Calculated properties

Calculations on PbMg4SeTe4 (I4/mmm) with PBEsol (remark: without LO-TO splitting) yield a highest-frequency Γ mode without LO–TO splitting of 216 cm⁻¹.
With B3LYP, we obtain for 3R-MoTe2 (R3m) (+3% biaxial strain in the (0001) plane, other dimensions held) a calculated energy gap of 1.32 eV. Experimentally, unstrained MoTe2 (2H hexagonal, P63/mmc) has a band gap of 0.83 eV.
With optB88-vdW, we obtain for AgLu2AsSe2 (I-4m2) a bulk modulus K of 31 GPa.
With HSE06, we obtain for YTi2Rh3 intermetallic (P4/mmm) a bulk modulus K of 167 GPa.